First-principles data

Within HSE06, Hf1 O8 Ti1 Zr2 [I-42m, #121] is found to have a calculated max. energy gap near E_F of 5.109 eV and a calculated energy of the lowest unoccupied state relative to the highest occupied state of 5.109 eV.
Within GGA-PBEsol, Al1 B1 P2 [Pmc21, #26] (remark: doubtful: the gap is so narrow that the bands may be inverted) is found to have a hole effective mass (harmonic mean over directions) of 0.394 m₀.
Within GGA-PBE, the (001) surface of TiGeSi [C2/c] (4.4 Å film) is found to have a surface energy per unit area of 1.5 J m⁻².
Within LDA, Heusler LiPd2Ga [Fm-3m, #225] is found to have a N(E) within ~0.2 eV of E_F of 0.430 states/eV per atom and an avg. Fermi velocity v_F of 6.554 10⁵ m/s.
Zn4TeSeO2 [P-42m] was studied in GGA-PBE, where its Hill shear modulus equals 24.79 GPa, its modulus of elasticity (Hill average) equals 66.86 GPa, its highest Gamma-point phonon wavenumber of the calculated cell equals 328.7 cm-1, its Poisson's ratio (Voigt–Reuss–Hill average) equals 0.349, its longitudinal wave speed c_L in a polycrystal equals 4.358 km/s and its polycrystalline transverse sound velocity equals 2.101 km/s.
Within GGA-PBEsol, the (100) surface of RuNiAl3 [I4mm] (9.2 Å film) is found to have a N(E) within ~0.2 eV of E_F of 0.485 states/eV per atom.
In substituting for Nb (site 2 of 2) in Nb2WMoS8 [Pmm2] (1 in 4) was studied in optB88-vdW (remark: doubtful: the cells may differ in a second way, such as a distortion that only some of them made, so their differences needn't come from the stated change), where its N(E) within ~0.4 eV of E_F equals 0.296 states/eV per atom.
Within MACE-MPA-0 (machine-learned potential), Bh CoPt is found to have a K_0 of 231 GPa.
N8 O6 Sc1 Si6 Y3 [Cm, #8] was studied in GGA-PBEsol, where its atomic volume equals 11 Å³/atom.
A sheet of TiSnTaS6 [R3] (2 layers) was studied in r²SCAN, where its N(E) within ~0.2 eV of E_F equals 0.196 states/eV per atom.
Ag2 Cl5 Cu2 Li1 [Cm, #8] was studied in GGA-PBEsol, where its density equals 4.182 g/cm^3, its mean NN distance equals 2.353 Å, its a-axis length equals 13.22 Å, its b equals 4.008 Å, its lattice parameter c equals 9.120 Å and its lattice angle β of the conventional cell equals 120.0 °.
N2 Sn1 Zn1(100) surface [Pca21, #29] (slab thickness = 11.8 Å) was studied in PBE+D3(BJ) (remark: doubtful: it includes the strain energy of another functional's geometry), where its surface energy per unit area equals 1.4 J m⁻².
Within LDA, a neutral Ga-on-As antisite defect in CuAu-ordered Ga2PAs (cell size N_atoms = 32) (remark: doubtful) is found to have a M_tot per cell of 0.000 μ_B and a max. atomic spin moment m_s of 0.000 μ_B.
Within HSE06@PBE, Ga1 Li1 S1 Se1(100) surface [Pmn21, #31] (slab thickness = 3.9 Å) is found to have a calculated band-gap energy of 3.4 eV.
Ir1 Mo1 O5 [Amm2, #38] was studied in PET-MAD-S 1.6 (machine-learned potential), where its min. optical phonon freq. at Γ (imag. as negative) equals 69.92 cm-1.
Within GGA-PBEsol, Pb substituting for Al in CoAl3 [Pm-3m] (1 in 24) is found to have an a-axis length of 3.802 Å, an avg. dopant–NN distance (12 neighbors) of 2.807 Å and a per-atom volume change ΔV/V_0 of 3.208 %.
Fe(111) surface [Fm-3m, #225] (slab thickness = 5.9 Å) was studied in GGA-PBE (remark: doubtful: it includes the strain energy of another functional's geometry), where its surface energy per unit area equals 2.7 J m⁻². In experiments on Fe (α (bcc), Im-3m), the mean surface energy is 2.2 J/m².
A neutral monovacancy in Cr [Im-3m, #229] (cell size N_atoms = 32) was studied in optB86b-vdW, where its N(E) within ~0.4 eV of E_F equals 0.789 states/eV per atom.
Within r2SCAN+rVV10, the (11-20) surface of SnGeSi [P3m1] (8.3 Å film, hydrogen-capped) is found to have an IP of 4.6 eV.
Within HSE06@PBE, the (10-10) surface of wurtzite SiGe [P63mc] (10.1 Å film, hydrogen-capped) is found to have a CBM depth below vacuum of 3.3 eV.
Within GGA-PBEsol, Pd1 Pt1 Si2(010) surface [Pmc21, #26] (slab thickness = 6.1 Å) is found to have a calculated band-gap energy of 0.0 eV.
P substituting for Te (6-fold site) in a sheet of Bi2Te3 (1 in 21) was studied in GGA-PBE, where its a-axis length equals 4.399 Å, its thickness excluding van der Waals radii equals 7.630 Å, its avg. dopant–NN distance (6 neighbors) equals 3.034 Å and its relative change in area per atom equals -1.097 %.
Hf1 S5 Se3 Sn2 Ti1 [Pm, #6] was studied in r2SCAN+rVV10 (remark: doubtful: it includes the strain energy of another functional's geometry), where its mixing energy relative to Ti2Sn2S5Se3 and Hf2Sn2S5Se3 in the Pm structure equals -2.937 meV/atom.
Within r²SCAN, Ba4 Hf1 S12 Zr3 [P-1, #2] is found to have an atomic volume of 25 Å³/atom.
A neutral missing Se atom (site 1 of 3) in Cr2 O2 Se2 Zn1 [Cm, #8] (28-site supercell, all Δμ = 0 relative to the elemental phases) was studied in r2SCAN+rVV10 (remark: doubtful: it includes the strain energy of another functional's geometry), where its E_form equals 2.8 eV.
Within SevenNet-l3i5 (machine-learned potential), Al2 C2 Nb1 Ti3(11-20) surface [P3m1, #156] (slab thickness = 6.1 Å) is found to have a surface energy per unit area of 2.2 J m⁻².
Pb2 S1 Te1(11-20) surface [R-3m, #166] (slab thickness = 6.5 Å) was studied in r²SCAN, where its surface energy per unit area equals 0.5 J m⁻².
Within LDA, Ge2 Se3 Sn1(010) surface [Cm, #8] (slab thickness = 6.0 Å) is found to have an IP of 4.9 eV.
Ge1 Pd1 Pt1 Si1 [Pmn21, #31] was studied in r²SCAN, where its calculated band-gap energy equals 0.0 eV.
CsRb3H4 [Pm-3m] was studied in PBE+D3, where its calculated band-gap energy equals 2.5 eV.
Within PBE0@PBE, S2 Sn1(110) surface [I-42d, #122] (slab thickness = 8.7 Å) is found to have a CBM depth below vacuum of 4.4 eV. In experiments on S2 Sn1 (P-3m1), the electron affinity is 4.2 eV.
Within PBE0@PBE, fluorite CdF2(111) surface [Fm-3m, #225] (slab thickness = 15.9 Å) is found to have a calculated lowest direct bandgap of 6.111 eV. In the lab, bulk CdF2 (Fm-3m) shows a smallest direct gap of 8.4 eV.